| Formula | Space group | Method | Volume per atom [Å3/atom] | measured |
|---|---|---|---|---|
| EuP2N4 | Ama2 | GGA-PBE | 12 | - |
| MnRe2B2 | P4/mbm | r²SCAN | 10 | - |
| NbRuK2O6 | Fmm2 | r²SCAN | 13 | - |
| LaK6Sb3 | Cmc21 | r²SCAN+rVV10 | 41 | - |
| WTa3C3 | R-3m | r²SCAN | 12 | - |
| KNaS | P-62m | r²SCAN | 25 | - |
| Y2MnO8As | I-4m2 | r²SCAN+U | 13 | - |
| MnBaLiO3 | Immm | r²SCAN+U | 15 | - |
| AlY2Ge2 | P4/mbm | r²SCAN | 21 | - |
| K4SeS2 | R-3m | r²SCAN | 32 | - |
| Zr2Te3Br | P21/m | r²SCAN+rVV10 | 30 | - |
| HfCs2Se3 | Cmcm | GGA-PBE | 39 | - |
| Mn2LaKGe2 | P4/nmm | r²SCAN | 24 | - |
| Sr2CoTcO5 | Pnma | r²SCAN+U | 14 | - |
| NiVSrAs2 | P4/nmm | r²SCAN | 20 | - |
| elpasolite ScNaK2F6 | Fm-3m | r²SCAN0 | 15 | volume 15.20 Å³/atom (diffraction) |